Calculated properties

CaAl2Te4 (space group P-42m); DFT-PBEsol; minimum optical phonon frequency ω_min at the Γ point (imaginary modes negative): 45.35 cm⁻¹; average high-frequency dielectric constant: 6.250; directionally averaged long-wavelength refractive index: 2.500
orthorhombic iridium monosilicide (IrSi) (space group Pmmn); LAK (remark: doubtful: it includes the strain energy of another functional's geometry); ΔHf: -0.6 eV per atom [lab value: IrSi (Pnma): formation enthalpy -129 kJ/mol]
cubic MgHf₃N₄ (magnesium hafnium nitride) (space group Pm3̄m); BLYP; electronic DOS in a window of about ±0.2 eV centered on the Fermi energy: 0.162 states/eV per atom; shear modulus (VRH average): 165.1 GPa; polycrystalline Young's modulus (Hill): 400.6 GPa; elastic stiffness constant C11: 462.4 GPa; elastic stiffness constant C12: 117.8 GPa; elastic stiffness constant C44: 160.5 GPa
tetragonal Gd-Mn-Ti-Sn compound GdMnTiSn₂ (space group I4̄m2); mBEEF (remark: not the ground state; doubtful); net magnetic moment μ: 1.7 μB per atom
tetragonal Ti-Ru-Au compound Ti₄RuAu (space group P4/mmm); PET-OMat-S (machine-learned potential); cell volume per atom: 16 Å³ per atom
Cu3POSe3 (space group Cm); SevenNet-0 (machine-learned potential); ΔHf: -0.4 eV per atom
monoclinic NaH₂I (space group P2₁/m); r²SCAN+D3(BJ); computed band gap: 5.3 eV
monoclinic Y₂GaAlN₄ (yttrium gallium aluminum nitride) (space group C2/m), at the lattice parameters of Y₂ScAlN₄; WC; computed smallest direct gap: 1.559 eV
hexagonal CaNiSi₂ (calcium nickel silicide) (space group P6₃/mmc), uniaxial [0001] strain of +2%, laterally clamped; r²SCAN+rVV10; electronic DOS in a window of about ±0.2 eV centered on the Fermi energy: 0.294 states/eV per atom; strain energy: 2.396 meV/atom; uniaxial stress (tension positive): 2.201 GPa
GaBN2 (space group Aem2), at 2 GPa; rev-vdW-DF2; computed band gap: 2.6 eV
orthorhombic BaSe₂Mo₂O₁₁ (space group Cmc2₁), +2.25% equibiaxial strain in (010), other strain components zero; DFT-r2SCAN; electron effective mass: 2.48 m₀
tetragonal Zr-Ta-Pt-Pd compound Zr₃TaPt₄Pd₈ (space group I4/mmm); r²SCAN+SOC; electronic DOS in a window of about ±0.4 eV centered on the Fermi energy: 0.727 states/eV per atom
monoclinic CaGe₄O₉ (space group C2), -1% (010) biaxial strain; GW (G₀W₀@r²SCAN); computed band gap: 5.9 eV
orthorhombic C₄H₁₁NO₂S (space group Pmn2₁); rVV10; electron effective mass: 0.98 m₀
monoclinic Ga₃Al₂N₄Sb (space group Cm), +2% (001) biaxial strain; DFT-PBEsol (remark: doubtful); strain energy: 6.582 meV/atom
tetragonal Al₄NPAs₂ (space group P4̄m2); DFT-PBEsol (remark: without LO-TO splitting); highest-frequency Γ mode without LO–TO splitting: 501 cm⁻¹
hexagonal Mg-Ni-Al compound Mg₂NiAl (space group P6₃/mmc), uniaxial [11̄00] strain of +1.5%, laterally clamped; EAM (force field); strain energy: 1.191 meV/atom; uniaxial stress (tension positive): 1.313 GPa
Ni5Ag2Sn (space group I4/mmm); DFT-PBEsol; theoretical density: 10.07 g/cm^3; mean nearest-neighbor separation: 2.573 Å; a: 3.831 Å; cell parameter along the c axis: 14.12 Å; ⟨dNN⟩ (Ag site, 12-fold coordination): 2.678 Å
rhombohedral Sc-Fe-Ru-Ni compound Sc₃Fe₂Ru₆Ni (space group R3̄m); PET-OMat-S (machine-learned potential); minimum optical phonon frequency ω_min at the Γ point (imaginary modes negative): 68.85 cm⁻¹
anatase (titanium dioxide); DFT-PBEsol; ΔHf: -3.2 eV per atom [lab value: formation enthalpy -939.7 kJ/mol, or -3.246 eV/atom (anatase, 298 K)]
hexagonal Mg₃Y₃AuSi₂ (magnesium yttrium gold silicide) (space group P6̄2m); DFT-PBEsol; ΔHf: -0.7 eV per atom
BaSr2MgP2O (space group I4mm); DFT-r2SCAN; cell volume per atom: 26 Å³ per atom
triclinic C₁₂H₁₀Cl₂HgN₂O₄ (space group P1̄), at a pressure of 1.5 GPa; r²SCAN+D3(BJ)-ATM; cell volume per atom: 10 Å³ per atom [lab value: C12H10Cl2HgN2O4 (P-1) at ambient pressure: volume 11.63 Å³/atom (298 K, diffraction)]
monoclinic Bi₄STe₅ (space group Cm), under +0.75% shear between [010] and [001]; r²SCAN+D3(BJ); computed band gap: 0.7 eV